{"compound": "KAg3Zn2Cl8", "space_group": "No. 11", "method": "a hybrid's calculation of manganese's light (HSE06 ΔSCF on r2SCAN+U's structure, scaled to measurement)", "Mn²⁺ emission energy [eV]": 2.28}
{"compound": "Ba8Ta7O24", "space_group": "No. 164", "method": "r2SCAN meta-GGA", "G-modulus [GPa]": 77, "E [GPa]": 198}